Computed values

DFT (r2SCAN) run on double perovskite strontium copper tungstate finished: unit-cell edge length a = 5.389 Å, c = 8.604 Å, ρ_calc = 6.894 g/cm3, average distance from each atom to its closest neighbor = 2.071 Å; vs experimental value: a = 5.417, c = 8.398 Å (diffraction)
r2SCAN+rVV10 run on Mo2 Pt1 Se8 V1 (P2/m, no. 10), P = 2 GPa finished: unit-cell edge length a = 6.072 Å, unit cell dimension b = 3.429 Å, c = 11.64 Å, ρ_calc = 7.328 g/cm3, average distance from each atom to its closest neighbor = 2.508 Å, mean bond length between the V site and its 6 nearest neighbours = 2.502 Å
DFT (r2SCAN) run on Mo3 Ta1 W1 (Cm, no. 8), -1.2% isotropic strain within the (001) plane finished: unit-cell edge length a = 12.96 Å, unit cell dimension b = 4.440 Å, c = 2.804 Å, ρ_calc = 13.56 g/cm3, average distance from each atom to its closest neighbor = 2.700 Å, d_min(Ta–first shell) = 2.737 Å
DFT (r2SCAN) run on Cr1 Pt6 V1 (P4/mmm, no. 123), -0.75% isotropic strain within the (001) plane finished: unit-cell edge length a = 5.460 Å, c = 3.934 Å, ρ_calc = 18.03 g/cm3, average distance from each atom to its closest neighbor = 2.715 Å, d_min(Cr–first shell) = 2.730 Å, distance from chromium to the furthest atom in its first coordination sphere = 2.771 Å
DFT (r2SCAN) run on Rb2CuAuC4 (P4/mmm) finished: unit-cell edge length a = 4.497 Å, c = 10.11 Å, ρ_calc = 3.895 g/cm3, average distance from each atom to its closest neighbor = 1.904 Å
DFT (PBEsol) run on Cl1 Li4 N1 (R-3m, no. 166), +3% isotropic strain within the (10-10) plane finished: unit-cell edge length a = 3.610 Å, c = 20.21 Å, ρ_calc = 1.653 g/cm3, average distance from each atom to its closest neighbor = 2.075 Å, d_min(Li–first shell) = 1.935 Å, distance from lithium to the furthest atom in its first coordination sphere = 2.158 Å; vs experimental value: unstrained Cl1 Li4 N1 (R-3m): a = 3.661, c = 19.743 Å (powder X-ray diffraction)
r2SCAN+rVV10 run on Nb1 S2 Se1 Sn1 Te1 (Cm, no. 8) finished: unit-cell edge length a = 12.64 Å, unit cell dimension b = 7.349 Å, c = 9.093 Å, ρ_calc = 5.131 g/cm3, average distance from each atom to its closest neighbor = 2.548 Å, angle β between the conventional lattice vectors a and c = 132.3 °
HSE06+D3 run on N (P63/mmc), at 0.5 GPa finished: unit-cell edge length a = 3.542 Å, ρ_calc = 1.179 g/cm3, average distance from each atom to its closest neighbor = 1.102 Å, d_min(N–first shell) = 1.102 Å, distance from nitrogen to the furthest atom in its first coordination sphere = 1.102 Å; vs experimental value: N2 (hcp, P63/mmc) at ambient pressure: a = 4.04, c = 6.6 Å (40 K); N2 (β, hcp, P63/mmc) at ambient pressure: density 0.995 g/cm³ (39 K, X-ray diffraction)
DFT (r2SCAN) run on Al2 B6 Zn1 (P6/mmm, no. 191), ordered P6/mmm structure with 50% unlike-atom pairs finished: unit-cell edge length a = 5.220 Å, c = 3.288 Å, ρ_calc = 3.942 g/cm3, average distance from each atom to its closest neighbor = 1.941 Å
DFT (r2SCAN) run on Co10 Cu2 Mo1 W3 (P4/mmm, no. 123) finished: unit-cell edge length a = 5.183 Å, c = 6.926 Å, ρ_calc = 12.17 g/cm3, average distance from each atom to its closest neighbor = 2.516 Å, d_min(Co–first shell) = 2.512 Å, distance from cobalt to the furthest atom in its first coordination sphere = 2.593 Å
DFT (r2SCAN) run on SnGe4Se5 (C2/m), +1% uniaxial strain along [100] finished: unit-cell edge length a = 13.53 Å, unit cell dimension b = 4.014 Å, c = 9.902 Å, ρ_calc = 5.721 g/cm3, average distance from each atom to its closest neighbor = 2.760 Å, d_min(Se–first shell) = 2.703 Å
DFT (r2SCAN) run on C1 Ge4 Si1 (P3m1, no. 156), -3% isotropic strain within the (0001) plane finished: unit-cell edge length a = 3.611 Å, c = 9.366 Å, ρ_calc = 5.191 g/cm3, average distance from each atom to its closest neighbor = 2.190 Å, d_min(Ge–first shell) = 2.012 Å, distance from germanium to the furthest atom in its first coordination sphere = 2.405 Å